formula, space group, functional, energy of formation [eV per atom], expt.
B2 YMg, Pm-3m, GGA-PBEsol, -0.10, formation enthalpy -25.2 kJ/mol (powder)